compound	symmetry	case	method	remark	result	observed
Ga$_{2}$SiTe	I-42d	-	HSE06	without LO-TO splitting	maximum zone-center phonon frequency (no LO-TO splitting) 410 cm-1	-
Bi$_{2}$FeZr$_{6}$	P-62m	-	r2SCAN	-	rigidity modulus 50 GPa; E-modulus 128 GPa	-
Na6GaNb3Si6O24	P1	(100) surface	r2SCAN	-	surface energy σ 0.97 J/m²	-
HgCu$_{2}$SiS$_{4}$	I-42m	temperature: 300	Boltzmann equation in r²SCAN	-	Tr(κ$_{L}$)/3 at room temperature from DFT (r2SCAN) and the Boltzmann transport equation 1.64 W/mK; lattice contribution to the thermal conductivity along the least conducting axis at room temperature, calculated by solving the BTE with the r²SCAN functional 1.02 W/mK; lattice thermal conductivity anisotropy ratio κ$_{max}$/κ$_{min}$ at room temperature (BTE, r2SCAN) 1.91; mean relative phonon linewidth at room temperature (BTE, r2SCAN) 4.40 %; coherence fraction κ$_{C}$/(κ$_{P}$ + κ$_{C}$) at room temperature from r2SCAN BTE calculations 8.91 %	-
Bi$_{3}$CuZr$_{5}$	P6$_{3}$/mcm	-	r²SCAN, for the best-conducting or the mean polarisation	above a zero of ε1 at 1.31 eV that is too damped to count	energy of the first plasmon for the polarisation of highest conductivity or averaged over polarisations 16.95 eV	-
(013)-oriented FeMn$_{3}$ surface	Pmmm	-	r2SCAN	-	surface energy σ 1.92 J/m²	-
rhombohedral Bi2Te3	R-3m	-	r2SCAN	-	incompressibility 20 GPa	bulk modulus = 32.5 GPa (alpha, rhombohedral tetradymite)
(1-10)-oriented Gd$_{5}$Te$_{7}$ surface	P-1	-	r2SCAN	-	WF 3.94 eV	-
BaGaBO$_{3}$F$_{2}$	P6$_{3}$/m	-	HSE06	-	theoretical lowest direct bandgap 7.55 eV; theoretical electronic band gap E$_{g}$ with SOC included 7.17 eV	-
Hf$_{2}$Te	C2/m	-	G₀W₀@r²SCAN	-	G0W0 quasiparticle lifetime of electrons 2 eV above the Fermi level 4.9 fs; electron λ$_{inel}$ (2 eV, G₀W₀) 1.3 nm; electron λ$_{inel}$ (5 eV, G₀W₀) 0.3 nm; inelastic lifetime τ of 2 eV holes in the G0W0 approximation 3.4 fs; inelastic mean free path (IMFP) of 2 eV holes from G₀W₀ 0.7 nm	-
orthorhombic calcium titanate	-	-	r²SCAN with the gap of HSE06, with independent particles	-	optical constant k of the film at 193 nm 1.56; film n at 193 nm 1.76	-
InAgSeS	Cc	-	r²SCAN+rVV10	-	α$_{V}$/3 at room temperature (r2SCAN, full QHA) 3.4 10⁻⁶/K; r²SCAN fraction of the positive part of CTE(300 K) compensated by modes with γ$_{i}$ < 0 62 %; r²SCAN coefficient of thermal expansion along the direction of lowest expansion at room temperature -3.4 10⁻⁶/K; maximum directional CTE α$_{max}$ (r2SCAN, 300 K) 8.0 10⁻⁶/K; thermal expansion coefficient along the axis of lowest expansion at room temperature from dispersion-corrected r2SCAN -3.4 10⁻⁶/K	-
B2 MnNi	Pm-3m	-	r²SCAN+DMFT at 600 K with a fixed double counting	-	relative change in ρ at one-tenth of the assumed scattering rate 18 %; electronic contribution to the thermal conductivity of the paramagnetic phase at 600 K (DMFT) 12.5 W/mK	-
Ba4BiAsO	I4mm	(103) surface	r²SCAN+rVV10	may be polar	surface energy σ 0.73 J/m²	-
AgCd2GaS4	Pmn21	-	r2SCAN	-	incompressibility 63 GPa	-
Ga$_{3}$Co$_{2}$	P-3m1	-	LDA	-	D$_{calc}$ 8.46 g/cc; decomposition energy ΔE$_{d}$ (compound minus competing phases) 23 meV/atom; total density of states (TDOS) at E$_{F}$ 0.89 per eV per atom	-